1. MnSmNaO₄ (space group I4mm): r2SCAN average volume per atom 11.5 A^3/atom
2. PtScP (space group P-6m2): r2SCAN average volume per atom 17.0 A^3/atom
3. Tb₂CaS₄ (space group I-42d), spin-unpolarized: r2SCAN average volume per atom 21.1 A^3/atom
4. Mn₃Cd₂O₈ (space group C2/m): r2SCAN+U average volume per atom 11.3 A^3/atom; vs experiment: volume 11.22 Å³/atom (diffraction)
5. Sb2O3 (space group Cmc21): HSE06+D3 average volume per atom 16.6 A^3/atom; vs experiment: Sb2O3 (Fd-3m): volume 17.17 Å³/atom (diffraction)
6. NH₄BI₄ (space group I4₁/a): r2SCAN average volume per atom 25.0 A^3/atom
7. MgKP (space group P4/nmm): HSE06 average volume per atom 24.9 A^3/atom
8. MgTi3N4 (space group Pm-3m): r2SCAN average volume per atom 9.5 A^3/atom